ordered InTe₀.₇₅S₀.₂₅ (Pm)
functional: HSE06+D3(BJ)
calculated VBM–CBM gap: 0.7 eV

sodium telluride (Pnma), (010) facet, 4.8-Å-thick slab
functional: PBE0@PBE
calculated VBM–CBM gap: 3.1 eV

ReSTe (F-43m), (001) surface, 5.1 Å film
functional: LDA
calculated VBM–CBM gap: 0.0 eV

Si2GeO6 (C2)
functional: PBE0@PBE
calculated VBM–CBM gap: 7.5 eV

diindium pentatelluride (I4/m)
functional: PBEsol
calculated VBM–CBM gap: 0.7 eV

CoPt₂Ni₃ (C2/m), (100) facet, 12.8-Å-thick slab
functional: PBE
calculated VBM–CBM gap: 0.0 eV

MnCoCuAl (P4mm), (110) facet, 8.3-Å-thick slab
functional: PBEsol
remark: not the ground state
calculated VBM–CBM gap: 0.0 eV

chalcopyrite copper aluminum telluride, (110) facet, 6.4-Å-thick slab
functional: HSE06
calculated VBM–CBM gap: 0.8 eV
experiment: bulk CuAlTe2 (I-42d): band gap = 2.06 eV

zinc-blende AlAs (F-43m), (110) surface, 10.0 Å film
functional: HSE06@PBE
calculated VBM–CBM gap: 1.4 eV
experiment: bulk AlAs (cubic, F-43m): band gap = 2.16 eV (indirect)

indium(III) phosphide
functional: GW (G0W0@PBE)
calculated VBM–CBM gap: 1.0 eV
experiment: band gap = 1.35 eV (cubic (-43m))

TiGePTe₂ (R3m)
functional: PBE+D3(BJ)
calculated VBM–CBM gap: 0.0 eV

InAlS₃ (Cm)
functional: PBE
calculated VBM–CBM gap: 1.6 eV

In2TeSe (Cm), sheet, 2 layers
functional: PBEsol+D3
calculated VBM–CBM gap: 0.9 eV

tiemannite (mercuric selenide), (110) facet, 6.6-Å-thick slab
functional: PBEsol
calculated VBM–CBM gap: 0.7 eV
experiment: bulk HgSe (F-43m): band gap = 0.0 eV (zero-gap material)

ordered In₀.₅Ga₀.₅Se (R3m), atomically thin sheet, layer count 1
functional: HSE06@PBE
calculated VBM–CBM gap: 2.3 eV

Al2GaP3 (Cmc21)
functional: HSE06+D3(BJ)
calculated VBM–CBM gap: 2.5 eV